[MACE-MPA-0 (machine-learned potential)] Pb3CdSn2S6 (space group Cmmm) (remark: without LO-TO splitting): highest Γ-point phonon frequency = 223 cm-1
[DFT (r2SCAN)] elpasolite K2NaAlF6, (111) plane strained biaxially by -2.25% (remark: without LO-TO splitting): highest Γ-point phonon frequency = 610 cm-1 [expt.: unstrained K2NaAlF6 (Fm-3m): highest zone-centre phonon = 590 cm⁻¹ (infrared band)]
[DFT (PBEsol)] In2GaAlO6 (space group R3) (remark: without LO-TO splitting): highest Γ-point phonon frequency = 645 cm-1
[DFT (PBE)] GeSe, 2D form (remark: without LO-TO splitting): highest Γ-point phonon frequency = 232 cm-1
[DFT (PBEsol)] LaAu (space group Cmcm), (001) plane strained biaxially by -1% (remark: without LO-TO splitting): highest Γ-point phonon frequency = 126 cm-1
[DFT (PBEsol)] ordered Hf0.75Ti0.25O2 (space group P-43m) (remark: without LO-TO splitting): highest Γ-point phonon frequency = 734 cm-1
[PET-OMat-S+D3(BJ) (machine-learned potential)] A-La2O3, (0001) plane strained biaxially by -3% (remark: without LO-TO splitting): highest Γ-point phonon frequency = 443 cm-1 [expt.: unstrained La2O3 (P-3m1): highest zone-centre phonon = 408 cm⁻¹ (single crystal, Raman spectroscopy)]
[MACE-MPA-0 (machine-learned potential)] Sr2TiNbO6 (space group P4/mmm) (remark: without LO-TO splitting): highest Γ-point phonon frequency = 562 cm-1
[PET-OMAD-S (machine-learned potential)] B3SbN2As2 (space group P3m1) (remark: without LO-TO splitting): highest Γ-point phonon frequency = 948 cm-1
[DFT (PBE)] BaCaSn2O6 (space group P4/mmm) (remark: without LO-TO splitting): highest Γ-point phonon frequency = 758 cm-1
[PET-OMat-S (machine-learned potential)] CsYCd8 (space group C2/m) (remark: without LO-TO splitting): highest Γ-point phonon frequency = 144 cm-1
[PET-OMAD-S (machine-learned potential)] GePb4C (space group P3m1) (remark: without LO-TO splitting): highest Γ-point phonon frequency = 677 cm-1
[MACE-MPA-0 (machine-learned potential)] LaPbAlHfO6 (space group F-43m) (remark: without LO-TO splitting): highest Γ-point phonon frequency = 776 cm-1
[DFT (PBEsol)] Na2PtH6 (space group Fm-3m), (001) plane strained biaxially by +1% (remark: without LO-TO splitting): highest Γ-point phonon frequency = 2114 cm-1
[DFT (PBEsol)] cinnabar-type HgSe, (10-10) plane strained biaxially by +3% (remark: without LO-TO splitting): highest Γ-point phonon frequency = 212 cm-1 [expt.: unstrained HgSe (F-43m): highest zone-centre phonon = 133 cm⁻¹ (90 K, Raman scattering)]
[DFT (LDA)] Sb2SeTe2, sheet, +2.25% biaxial strain in its plane (remark: without LO-TO splitting): highest Γ-point phonon frequency = 178 cm-1